SrBi2O6 (P-31m), temperature: 300, grain: 50 / Boltzmann equation in PET-MAD, on a structure that the potential relaxed and DFT didn't / relative coherence contribution to the lattice thermal conductivity at 300 K (BTE, machine-learned potential): 2.67 % / four-phonon scattering fraction for heat-carrying phonons at 300 K (BTE, MLIP): 5.6 % / MFP below which phonons contribute 50% of κ_lat at 300 K (ML potential, BTE): 37.0 nm / MLIP lattice thermal conductivity in the a direction at 300 K from the phonon BTE: 7.22 W/(m K) / bb component of the lattice thermal conductivity tensor at 300 K (BTE with MLIP force constants): 7.22 W/(m K) / lattice thermal conductivity κ_L in the c direction at 300 K from the phonon BTE with a machine learning interatomic potential: 3.65 W/(m K)
MgZn2O3 (Cmc21), temperature: 300 / Boltzmann equation in PET-MAD, on a structure that the potential relaxed and DFT didn't / relative coherence contribution to the lattice thermal conductivity at 300 K (BTE, machine-learned potential): 0.82 % / four-phonon scattering fraction for heat-carrying phonons at 300 K (BTE, MLIP): 7.3 % / MFP below which phonons contribute 50% of κ_lat at 300 K (ML potential, BTE): 98.4 nm / MLIP lattice thermal conductivity in the a direction at 300 K from the phonon BTE: 32.97 W/(m K) / bb component of the lattice thermal conductivity tensor at 300 K (BTE with MLIP force constants): 19.02 W/(m K) / lattice thermal conductivity κ_L in the c direction at 300 K from the phonon BTE with a machine learning interatomic potential: 34.13 W/(m K)
AuLaBaTe3 (Pnma), temperature: 300 / Boltzmann equation in PET-MAD, on a structure that the potential relaxed and DFT didn't / relative coherence contribution to the lattice thermal conductivity at 300 K (BTE, machine-learned potential): 37.44 % / four-phonon scattering fraction for heat-carrying phonons at 300 K (BTE, MLIP): 15.0 % / MFP below which phonons contribute 50% of κ_lat at 300 K (ML potential, BTE): 3.8 nm / MLIP lattice thermal conductivity in the a direction at 300 K from the phonon BTE: 0.38 W/(m K) / bb component of the lattice thermal conductivity tensor at 300 K (BTE with MLIP force constants): 0.59 W/(m K) / lattice thermal conductivity κ_L in the c direction at 300 K from the phonon BTE with a machine learning interatomic potential: 0.29 W/(m K)
Mn2CdSr4O9 (P321), temperature: 300 / Boltzmann equation in PET-OMat, on a structure that the potential relaxed and DFT didn't / relative coherence contribution to the lattice thermal conductivity at 300 K (BTE, machine-learned potential): 27.27 % / four-phonon scattering fraction for heat-carrying phonons at 300 K (BTE, MLIP): 7.6 % / MFP below which phonons contribute 50% of κ_lat at 300 K (ML potential, BTE): 14.9 nm / MLIP lattice thermal conductivity in the a direction at 300 K from the phonon BTE: 1.56 W/(m K) / bb component of the lattice thermal conductivity tensor at 300 K (BTE with MLIP force constants): 1.56 W/(m K) / lattice thermal conductivity κ_L in the c direction at 300 K from the phonon BTE with a machine learning interatomic potential: 3.28 W/(m K)
Bi3SbO7 (P-1), temperature: 300 / Boltzmann equation in PET-MAD, on a structure that the potential relaxed and DFT didn't / relative coherence contribution to the lattice thermal conductivity at 300 K (BTE, machine-learned potential): 37.48 % / four-phonon scattering fraction for heat-carrying phonons at 300 K (BTE, MLIP): 17.0 % / MFP below which phonons contribute 50% of κ_lat at 300 K (ML potential, BTE): 3.9 nm / MLIP lattice thermal conductivity in the a direction at 300 K from the phonon BTE: 1.19 W/(m K) / bb component of the lattice thermal conductivity tensor at 300 K (BTE with MLIP force constants): 1.02 W/(m K) / lattice thermal conductivity κ_L in the c direction at 300 K from the phonon BTE with a machine learning interatomic potential: 1.77 W/(m K)
Rb2Si2O5 (C2/c), temperature: 300 / Boltzmann equation in PET-MAD, on a structure that the potential relaxed and DFT didn't / relative coherence contribution to the lattice thermal conductivity at 300 K (BTE, machine-learned potential): 35.85 % / four-phonon scattering fraction for heat-carrying phonons at 300 K (BTE, MLIP): 10.7 % / MFP below which phonons contribute 50% of κ_lat at 300 K (ML potential, BTE): 4.1 nm / MLIP lattice thermal conductivity in the a direction at 300 K from the phonon BTE: 0.74 W/(m K) / bb component of the lattice thermal conductivity tensor at 300 K (BTE with MLIP force constants): 0.64 W/(m K) / lattice thermal conductivity κ_L in the c direction at 300 K from the phonon BTE with a machine learning interatomic potential: 0.66 W/(m K)
Mo3IrAlO8 (P63mc), temperature: 300 / Boltzmann equation in PET-MAD, on a structure that the potential relaxed and DFT didn't / relative coherence contribution to the lattice thermal conductivity at 300 K (BTE, machine-learned potential): 1.44 % / four-phonon scattering fraction for heat-carrying phonons at 300 K (BTE, MLIP): 3.5 % / MFP below which phonons contribute 50% of κ_lat at 300 K (ML potential, BTE): 116.0 nm / MLIP lattice thermal conductivity in the a direction at 300 K from the phonon BTE: 19.32 W/(m K) / bb component of the lattice thermal conductivity tensor at 300 K (BTE with MLIP force constants): 19.32 W/(m K) / lattice thermal conductivity κ_L in the c direction at 300 K from the phonon BTE with a machine learning interatomic potential: 13.67 W/(m K)
LiGaO2 (R-3m), temperature: 300 / Boltzmann equation in PET-MAD, on a structure that the potential relaxed and DFT didn't / relative coherence contribution to the lattice thermal conductivity at 300 K (BTE, machine-learned potential): 4.00 % / four-phonon scattering fraction for heat-carrying phonons at 300 K (BTE, MLIP): 10.0 % / MFP below which phonons contribute 50% of κ_lat at 300 K (ML potential, BTE): 15.3 nm / MLIP lattice thermal conductivity in the a direction at 300 K from the phonon BTE: 11.97 W/(m K) / bb component of the lattice thermal conductivity tensor at 300 K (BTE with MLIP force constants): 11.97 W/(m K) / lattice thermal conductivity κ_L in the c direction at 300 K from the phonon BTE with a machine learning interatomic potential: 5.68 W/(m K); vs experiment: LiGaO2 (Pna21): thermal conductivity = 17 W/(m K) (single crystal, 295 K, 3-omega)
Ni3B2O6 (Pnnm), temperature: 300 / Boltzmann equation in PET-OMat, on a structure that the potential relaxed and DFT didn't / relative coherence contribution to the lattice thermal conductivity at 300 K (BTE, machine-learned potential): 3.98 % / four-phonon scattering fraction for heat-carrying phonons at 300 K (BTE, MLIP): 3.8 % / MFP below which phonons contribute 50% of κ_lat at 300 K (ML potential, BTE): 39.2 nm / MLIP lattice thermal conductivity in the a direction at 300 K from the phonon BTE: 10.12 W/(m K) / bb component of the lattice thermal conductivity tensor at 300 K (BTE with MLIP force constants): 9.16 W/(m K) / lattice thermal conductivity κ_L in the c direction at 300 K from the phonon BTE with a machine learning interatomic potential: 9.14 W/(m K)
Al2ZnSiAs4 (I-42m), temperature: 300 / Boltzmann equation in PET-MAD, on a structure that the potential relaxed and DFT didn't / relative coherence contribution to the lattice thermal conductivity at 300 K (BTE, machine-learned potential): 0.29 % / four-phonon scattering fraction for heat-carrying phonons at 300 K (BTE, MLIP): 10.6 % / MFP below which phonons contribute 50% of κ_lat at 300 K (ML potential, BTE): 311.1 nm / MLIP lattice thermal conductivity in the a direction at 300 K from the phonon BTE: 32.98 W/(m K) / bb component of the lattice thermal conductivity tensor at 300 K (BTE with MLIP force constants): 32.98 W/(m K) / lattice thermal conductivity κ_L in the c direction at 300 K from the phonon BTE with a machine learning interatomic potential: 31.88 W/(m K)
Ni2HgO3 (R-3m), temperature: 300 / Boltzmann equation in PET-OMat, on a structure that the potential relaxed and DFT didn't / relative coherence contribution to the lattice thermal conductivity at 300 K (BTE, machine-learned potential): 1.20 % / four-phonon scattering fraction for heat-carrying phonons at 300 K (BTE, MLIP): 7.6 % / MFP below which phonons contribute 50% of κ_lat at 300 K (ML potential, BTE): 53.2 nm / MLIP lattice thermal conductivity in the a direction at 300 K from the phonon BTE: 11.94 W/(m K) / bb component of the lattice thermal conductivity tensor at 300 K (BTE with MLIP force constants): 11.94 W/(m K) / lattice thermal conductivity κ_L in the c direction at 300 K from the phonon BTE with a machine learning interatomic potential: 15.60 W/(m K)
YSi5O (R-3m), temperature: 300 / Boltzmann equation in PET-MAD, on a structure that the potential relaxed and DFT didn't / relative coherence contribution to the lattice thermal conductivity at 300 K (BTE, machine-learned potential): 1.27 % / four-phonon scattering fraction for heat-carrying phonons at 300 K (BTE, MLIP): 5.1 % / MFP below which phonons contribute 50% of κ_lat at 300 K (ML potential, BTE): 38.5 nm / MLIP lattice thermal conductivity in the a direction at 300 K from the phonon BTE: 26.45 W/(m K) / bb component of the lattice thermal conductivity tensor at 300 K (BTE with MLIP force constants): 26.45 W/(m K) / lattice thermal conductivity κ_L in the c direction at 300 K from the phonon BTE with a machine learning interatomic potential: 7.82 W/(m K)
LiInSi (F-43m), temperature: 300 / Boltzmann equation in PET-MAD, on a structure that the potential relaxed and DFT didn't / relative coherence contribution to the lattice thermal conductivity at 300 K (BTE, machine-learned potential): 0.80 % / four-phonon scattering fraction for heat-carrying phonons at 300 K (BTE, MLIP): 8.3 % / MFP below which phonons contribute 50% of κ_lat at 300 K (ML potential, BTE): 109.7 nm / MLIP lattice thermal conductivity in the a direction at 300 K from the phonon BTE: 10.60 W/(m K) / bb component of the lattice thermal conductivity tensor at 300 K (BTE with MLIP force constants): 10.60 W/(m K) / lattice thermal conductivity κ_L in the c direction at 300 K from the phonon BTE with a machine learning interatomic potential: 10.60 W/(m K)
YSc2Ga3O9 (P63cm), temperature: 300 / Boltzmann equation in PET-MAD, on a structure that the potential relaxed and DFT didn't / relative coherence contribution to the lattice thermal conductivity at 300 K (BTE, machine-learned potential): 5.99 % / four-phonon scattering fraction for heat-carrying phonons at 300 K (BTE, MLIP): 4.0 % / MFP below which phonons contribute 50% of κ_lat at 300 K (ML potential, BTE): 61.6 nm / MLIP lattice thermal conductivity in the a direction at 300 K from the phonon BTE: 9.19 W/(m K) / bb component of the lattice thermal conductivity tensor at 300 K (BTE with MLIP force constants): 9.19 W/(m K) / lattice thermal conductivity κ_L in the c direction at 300 K from the phonon BTE with a machine learning interatomic potential: 11.27 W/(m K)
LaBa2PN4 (C2/m), temperature: 300 / Boltzmann equation in PET-MAD, on a structure that the potential relaxed and DFT didn't / relative coherence contribution to the lattice thermal conductivity at 300 K (BTE, machine-learned potential): 7.66 % / four-phonon scattering fraction for heat-carrying phonons at 300 K (BTE, MLIP): 6.7 % / MFP below which phonons contribute 50% of κ_lat at 300 K (ML potential, BTE): 18.9 nm / MLIP lattice thermal conductivity in the a direction at 300 K from the phonon BTE: 3.06 W/(m K) / bb component of the lattice thermal conductivity tensor at 300 K (BTE with MLIP force constants): 2.19 W/(m K) / lattice thermal conductivity κ_L in the c direction at 300 K from the phonon BTE with a machine learning interatomic potential: 2.44 W/(m K)
SnCdAgLiSe4 (I-4), temperature: 300 / Boltzmann equation in PET-MAD, on a structure that the potential relaxed and DFT didn't / relative coherence contribution to the lattice thermal conductivity at 300 K (BTE, machine-learned potential): 5.45 % / four-phonon scattering fraction for heat-carrying phonons at 300 K (BTE, MLIP): 26.0 % / MFP below which phonons contribute 50% of κ_lat at 300 K (ML potential, BTE): 58.6 nm / MLIP lattice thermal conductivity in the a direction at 300 K from the phonon BTE: 1.41 W/(m K) / bb component of the lattice thermal conductivity tensor at 300 K (BTE with MLIP force constants): 1.41 W/(m K) / lattice thermal conductivity κ_L in the c direction at 300 K from the phonon BTE with a machine learning interatomic potential: 1.49 W/(m K)
Pt2Y2O7 (Fd-3m), temperature: 300, grain: 50 / Boltzmann equation in PET-MAD, on a structure that the potential relaxed and DFT didn't / relative coherence contribution to the lattice thermal conductivity at 300 K (BTE, machine-learned potential): 2.59 % / four-phonon scattering fraction for heat-carrying phonons at 300 K (BTE, MLIP): 2.9 % / MFP below which phonons contribute 50% of κ_lat at 300 K (ML potential, BTE): 200.2 nm / MLIP lattice thermal conductivity in the a direction at 300 K from the phonon BTE: 21.58 W/(m K) / bb component of the lattice thermal conductivity tensor at 300 K (BTE with MLIP force constants): 21.58 W/(m K) / lattice thermal conductivity κ_L in the c direction at 300 K from the phonon BTE with a machine learning interatomic potential: 21.58 W/(m K)
Pt2NiZnO6 (Cmmm), temperature: 300 / Boltzmann equation in PET-MAD, on a structure that the potential relaxed and DFT didn't / relative coherence contribution to the lattice thermal conductivity at 300 K (BTE, machine-learned potential): 1.04 % / four-phonon scattering fraction for heat-carrying phonons at 300 K (BTE, MLIP): 12.9 % / MFP below which phonons contribute 50% of κ_lat at 300 K (ML potential, BTE): 87.2 nm / MLIP lattice thermal conductivity in the a direction at 300 K from the phonon BTE: 20.13 W/(m K) / bb component of the lattice thermal conductivity tensor at 300 K (BTE with MLIP force constants): 11.25 W/(m K) / lattice thermal conductivity κ_L in the c direction at 300 K from the phonon BTE with a machine learning interatomic potential: 35.43 W/(m K)
Mg5SeS4 (I-4), temperature: 300 / Boltzmann equation in PET-MAD, on a structure that the potential relaxed and DFT didn't / relative coherence contribution to the lattice thermal conductivity at 300 K (BTE, machine-learned potential): 1.04 % / four-phonon scattering fraction for heat-carrying phonons at 300 K (BTE, MLIP): 7.9 % / MFP below which phonons contribute 50% of κ_lat at 300 K (ML potential, BTE): 104.2 nm / MLIP lattice thermal conductivity in the a direction at 300 K from the phonon BTE: 16.75 W/(m K) / bb component of the lattice thermal conductivity tensor at 300 K (BTE with MLIP force constants): 16.75 W/(m K) / lattice thermal conductivity κ_L in the c direction at 300 K from the phonon BTE with a machine learning interatomic potential: 15.93 W/(m K)
Mo3Mg2O8 (P63mc), temperature: 300 / Boltzmann equation in PET-MAD, on a structure that the potential relaxed and DFT didn't / relative coherence contribution to the lattice thermal conductivity at 300 K (BTE, machine-learned potential): 2.12 % / four-phonon scattering fraction for heat-carrying phonons at 300 K (BTE, MLIP): 2.8 % / MFP below which phonons contribute 50% of κ_lat at 300 K (ML potential, BTE): 72.3 nm / MLIP lattice thermal conductivity in the a direction at 300 K from the phonon BTE: 19.61 W/(m K) / bb component of the lattice thermal conductivity tensor at 300 K (BTE with MLIP force constants): 19.61 W/(m K) / lattice thermal conductivity κ_L in the c direction at 300 K from the phonon BTE with a machine learning interatomic potential: 9.42 W/(m K)
delafossite copper aluminum oxide (R-3m), temperature: 300, grain: 20 / Boltzmann equation in PET-MAD, on a structure that the potential relaxed and DFT didn't / relative coherence contribution to the lattice thermal conductivity at 300 K (BTE, machine-learned potential): 0.29 % / four-phonon scattering fraction for heat-carrying phonons at 300 K (BTE, MLIP): 8.4 % / MFP below which phonons contribute 50% of κ_lat at 300 K (ML potential, BTE): 96.8 nm / MLIP lattice thermal conductivity in the a direction at 300 K from the phonon BTE: 52.00 W/(m K) / bb component of the lattice thermal conductivity tensor at 300 K (BTE with MLIP force constants): 52.00 W/(m K) / lattice thermal conductivity κ_L in the c direction at 300 K from the phonon BTE with a machine learning interatomic potential: 81.72 W/(m K); vs experiment: thermal conductivity = 3.5 W/(m K) (delafossite, 298 K), thermal conductivity = 3.5 W/(m K) (delafossite, 298 K, bulk material)
Cu3NaGe2O6 (C2/m), temperature: 300 / Boltzmann equation in PET-MAD, on a structure that the potential relaxed and DFT didn't / relative coherence contribution to the lattice thermal conductivity at 300 K (BTE, machine-learned potential): 2.00 % / four-phonon scattering fraction for heat-carrying phonons at 300 K (BTE, MLIP): 10.0 % / MFP below which phonons contribute 50% of κ_lat at 300 K (ML potential, BTE): 70.1 nm / MLIP lattice thermal conductivity in the a direction at 300 K from the phonon BTE: 11.44 W/(m K) / bb component of the lattice thermal conductivity tensor at 300 K (BTE with MLIP force constants): 12.85 W/(m K) / lattice thermal conductivity κ_L in the c direction at 300 K from the phonon BTE with a machine learning interatomic potential: 22.68 W/(m K)
SnGaKP2 (P63mc), temperature: 300 / Boltzmann equation in PET-MAD, on a structure that the potential relaxed and DFT didn't / relative coherence contribution to the lattice thermal conductivity at 300 K (BTE, machine-learned potential): 1.01 % / four-phonon scattering fraction for heat-carrying phonons at 300 K (BTE, MLIP): 10.2 % / MFP below which phonons contribute 50% of κ_lat at 300 K (ML potential, BTE): 37.0 nm / MLIP lattice thermal conductivity in the a direction at 300 K from the phonon BTE: 9.38 W/(m K) / bb component of the lattice thermal conductivity tensor at 300 K (BTE with MLIP force constants): 9.38 W/(m K) / lattice thermal conductivity κ_L in the c direction at 300 K from the phonon BTE with a machine learning interatomic potential: 2.42 W/(m K)
Mg2VO3 (P-3m1), temperature: 300 / Boltzmann equation in PET-OMat, on a structure that the potential relaxed and DFT didn't / relative coherence contribution to the lattice thermal conductivity at 300 K (BTE, machine-learned potential): 1.70 % / four-phonon scattering fraction for heat-carrying phonons at 300 K (BTE, MLIP): 11.1 % / MFP below which phonons contribute 50% of κ_lat at 300 K (ML potential, BTE): 17.9 nm / MLIP lattice thermal conductivity in the a direction at 300 K from the phonon BTE: 21.86 W/(m K) / bb component of the lattice thermal conductivity tensor at 300 K (BTE with MLIP force constants): 21.86 W/(m K) / lattice thermal conductivity κ_L in the c direction at 300 K from the phonon BTE with a machine learning interatomic potential: 17.54 W/(m K)
SrBiScHfO6 (Pc), temperature: 300 / Boltzmann equation in PET-MAD, on a structure that the potential relaxed and DFT didn't / relative coherence contribution to the lattice thermal conductivity at 300 K (BTE, machine-learned potential): 35.48 % / four-phonon scattering fraction for heat-carrying phonons at 300 K (BTE, MLIP): 13.0 % / MFP below which phonons contribute 50% of κ_lat at 300 K (ML potential, BTE): 13.0 nm / MLIP lattice thermal conductivity in the a direction at 300 K from the phonon BTE: 1.58 W/(m K) / bb component of the lattice thermal conductivity tensor at 300 K (BTE with MLIP force constants): 1.77 W/(m K) / lattice thermal conductivity κ_L in the c direction at 300 K from the phonon BTE with a machine learning interatomic potential: 1.59 W/(m K)
VKO2 (C2/m), temperature: 300 / Boltzmann equation in PET-OMat, on a structure that the potential relaxed and DFT didn't / relative coherence contribution to the lattice thermal conductivity at 300 K (BTE, machine-learned potential): 4.29 % / four-phonon scattering fraction for heat-carrying phonons at 300 K (BTE, MLIP): 7.1 % / MFP below which phonons contribute 50% of κ_lat at 300 K (ML potential, BTE): 7.5 nm / MLIP lattice thermal conductivity in the a direction at 300 K from the phonon BTE: 7.90 W/(m K) / bb component of the lattice thermal conductivity tensor at 300 K (BTE with MLIP force constants): 7.56 W/(m K) / lattice thermal conductivity κ_L in the c direction at 300 K from the phonon BTE with a machine learning interatomic potential: 5.40 W/(m K)
Sc2ZnO4 (Fd-3m), temperature: 300 / Boltzmann equation in PET-MAD, on a structure that the potential relaxed and DFT didn't / relative coherence contribution to the lattice thermal conductivity at 300 K (BTE, machine-learned potential): 4.37 % / four-phonon scattering fraction for heat-carrying phonons at 300 K (BTE, MLIP): 5.7 % / MFP below which phonons contribute 50% of κ_lat at 300 K (ML potential, BTE): 74.3 nm / MLIP lattice thermal conductivity in the a direction at 300 K from the phonon BTE: 13.81 W/(m K) / bb component of the lattice thermal conductivity tensor at 300 K (BTE with MLIP force constants): 13.81 W/(m K) / lattice thermal conductivity κ_L in the c direction at 300 K from the phonon BTE with a machine learning interatomic potential: 13.81 W/(m K)
LiO (P63/mmc), temperature: 300 / Boltzmann equation in PET-MAD, on a structure that the potential relaxed and DFT didn't / relative coherence contribution to the lattice thermal conductivity at 300 K (BTE, machine-learned potential): 7.00 % / four-phonon scattering fraction for heat-carrying phonons at 300 K (BTE, MLIP): 17.0 % / MFP below which phonons contribute 50% of κ_lat at 300 K (ML potential, BTE): 6.8 nm / MLIP lattice thermal conductivity in the a direction at 300 K from the phonon BTE: 8.04 W/(m K) / bb component of the lattice thermal conductivity tensor at 300 K (BTE with MLIP force constants): 8.04 W/(m K) / lattice thermal conductivity κ_L in the c direction at 300 K from the phonon BTE with a machine learning interatomic potential: 6.43 W/(m K)
VMgF4 (Pnma), temperature: 300 / Boltzmann equation in PET-OMat, on a structure that the potential relaxed and DFT didn't / relative coherence contribution to the lattice thermal conductivity at 300 K (BTE, machine-learned potential): 6.00 % / four-phonon scattering fraction for heat-carrying phonons at 300 K (BTE, MLIP): 8.0 % / MFP below which phonons contribute 50% of κ_lat at 300 K (ML potential, BTE): 17.3 nm / MLIP lattice thermal conductivity in the a direction at 300 K from the phonon BTE: 5.57 W/(m K) / bb component of the lattice thermal conductivity tensor at 300 K (BTE with MLIP force constants): 5.22 W/(m K) / lattice thermal conductivity κ_L in the c direction at 300 K from the phonon BTE with a machine learning interatomic potential: 14.98 W/(m K)
Al2TeO6 (P42/mnm), temperature: 300 / Boltzmann equation in PET-MAD, on a structure that the potential relaxed and DFT didn't / relative coherence contribution to the lattice thermal conductivity at 300 K (BTE, machine-learned potential): 1.42 % / four-phonon scattering fraction for heat-carrying phonons at 300 K (BTE, MLIP): 1.8 % / MFP below which phonons contribute 50% of κ_lat at 300 K (ML potential, BTE): 84.8 nm / MLIP lattice thermal conductivity in the a direction at 300 K from the phonon BTE: 28.67 W/(m K) / bb component of the lattice thermal conductivity tensor at 300 K (BTE with MLIP force constants): 28.67 W/(m K) / lattice thermal conductivity κ_L in the c direction at 300 K from the phonon BTE with a machine learning interatomic potential: 35.35 W/(m K)
Mo3HfBeO8 (P63mc), temperature: 300 / Boltzmann equation in PET-MAD, on a structure that the potential relaxed and DFT didn't / relative coherence contribution to the lattice thermal conductivity at 300 K (BTE, machine-learned potential): 2.79 % / four-phonon scattering fraction for heat-carrying phonons at 300 K (BTE, MLIP): 4.3 % / MFP below which phonons contribute 50% of κ_lat at 300 K (ML potential, BTE): 64.7 nm / MLIP lattice thermal conductivity in the a direction at 300 K from the phonon BTE: 7.53 W/(m K) / bb component of the lattice thermal conductivity tensor at 300 K (BTE with MLIP force constants): 7.53 W/(m K) / lattice thermal conductivity κ_L in the c direction at 300 K from the phonon BTE with a machine learning interatomic potential: 5.82 W/(m K)
lithium aluminum disulfide (I-42d), temperature: 300 / Boltzmann equation in PET-MAD, on a structure that the potential relaxed and DFT didn't / relative coherence contribution to the lattice thermal conductivity at 300 K (BTE, machine-learned potential): 1.06 % / four-phonon scattering fraction for heat-carrying phonons at 300 K (BTE, MLIP): 11.0 % / MFP below which phonons contribute 50% of κ_lat at 300 K (ML potential, BTE): 113.4 nm / MLIP lattice thermal conductivity in the a direction at 300 K from the phonon BTE: 17.97 W/(m K) / bb component of the lattice thermal conductivity tensor at 300 K (BTE with MLIP force constants): 17.97 W/(m K) / lattice thermal conductivity κ_L in the c direction at 300 K from the phonon BTE with a machine learning interatomic potential: 23.27 W/(m K)